Computed values

With PBEsol, we obtain for NbTaW2 (space group P4/mmm) an orientationally averaged ρλ figure of merit of 6.644 10⁻¹⁶ Ω m², a ρ_0λ within the basal plane of 6.687 10⁻¹⁶ Ω m², a ρλ product along [001] of 6.561 10⁻¹⁶ Ω m², a ν_H of 0.353, a polycrystalline longitudinal sound velocity of 4.798 km s⁻¹ and a speed of sound (shear waves, polycrystal) of 2.284 km s⁻¹. Calculations on ellisite (Tl3AsS3) (space group R3m) with rSCAN yield a volume of 27.6 Å^3/atom. In the lab, it shows a volume of 26.41 Å³/atom (diffraction). Calculations on Ti3SnO8 (space group C2/m) (+2.4% biaxial strain in the (001) plane, other dimensions held) with LDA yield a direction-averaged hole mass m_h (harmonic mean) of 2.454 m₀ and an average in-plane stress (σ_xx + σ_yy)/2 (tensile > 0) of 11.94 GPa. Calculations on AuCu3-type ScIn3 (space group Pm-3m) (-2% biaxial strain in the (001) plane) with PBEsol yield a volume of 21.5 Å^3/atom. When unstrained ScIn3 (Pm-3m) is measured, the volume is 22.18 Å³/atom (diffraction). With PET-OMat-S (machine-learned potential), we obtain for Na2NiCl4 (space group I4_1/amd) (+1.5% (001) biaxial strain) a volume of 23.9 Å^3/atom. With HSE06@PBE, we obtain for HgZn3Se4 (space group P3m1) a calculated bandgap energy of 0.98 eV. With r2SCAN, we obtain for Hg2Cd2SeTe3 (space group Pmmm) a calculated bandgap energy of 0.00 eV. With PBEsol, we obtain for HfZr3O8 (space group Amm2) (-1.5% biaxial strain in the (010) plane) a volume of 10.8 Å^3/atom. Calculations on MnSbO3 (space group C2/c) (spins alternating (100) planes) with PBE yield a max. atomic spin moment m_s of 3.073 μB and a ΔE vs. FM start of 45.30 meV per Mn atom. With PBE, we obtain for HfMo3N4 (space group P2/m) (sheared by +6.75% between the [001] and [010] axes) a DOS near E_F (about ±0.2 eV) of 0.436 states/eV per atom, a strain energy of 34.73 meV/atom and a shear stress σ_s of 15.56 GPa. Calculations on WMoO6 (space group Pmn21) (+1% biaxial strain in the (010) plane) with r2SCAN+rVV10 yield a volume of 12.3 Å^3/atom. With PBE, we obtain for rutile VO2 (space group P42/mnm) (spins alternating (101) planes) a net magnetization of 0.00 μB/atom. With PBE, we obtain for Mg2CdZnO4 (space group P4/mmm) an a-axis length of 4.455 Å, a lattice parameter c of 4.455 Å, a density ρ of 5.453 g/cm^3, an avg. NN distance r_NN of 2.228 Å, a smallest first-neighbour distance of zinc of 2.228 Å and a distance from Zn to its farthest first-shell neighbor of 2.228 Å. With PBE, we obtain for AlScN2 (space group C2/m) an E_form of -1.45 eV atom⁻¹. With PBEsol, we obtain for Zr6C5 (space group C2/m) an E_form of -0.93 eV atom⁻¹. With EAM (force field), we obtain for L12 Ni3Pd (space group Pm-3m) a shear modulus (VRH average) of 62.61 GPa, a Hill-averaged Young's modulus of 165.8 GPa, a C11 of 204.1 GPa, a C12 of 133.6 GPa, a C44 of 91.96 GPa and a ν_H of 0.324. With r2SCAN+rVV10, we obtain for ZrTi4N5 (space group I4/m) (+2.4% strain applied along the [100] axis) a DOS near E_F (about ±0.2 eV) of 0.438 states/eV per atom. Calculations on L21 TiRu2Al with r2SCAN+rVV10 yield a bulk modulus of 232 GPa. Calculations on SiSn (space group P63mc) with PBEsol yield an energy relative to the P3m1 phase of -6.93 meV/atom. Calculations on Bi2Sb2Se3Te3 (space group Cm) with PET-MAD-S 1.6+D3(BJ) (machine-learned potential) yield a bulk modulus of 33 GPa. With LDA, we obtain for nitratine (sodium nitrate) (at 6 GPa) a lowest zone-centre optic mode frequency (negative when imaginary) of -51.00 cm⁻¹. With PBE, we obtain for Na4LiF5 (space group I4/mmm) a volume of 12.2 Å^3/atom. Calculations on SnMoS4 (space group P-6m2) with vdW-DF-C09 (remark: without LO-TO splitting) yield a highest phonon wavenumber at q = 0 (without LO–TO splitting) of 424 cm⁻¹. With PBE+D3(BJ), we obtain for ZnCl2 (zinc chloride) (space group R-3m) an energy relative to the Pna21 phase of 27.34 meV/atom.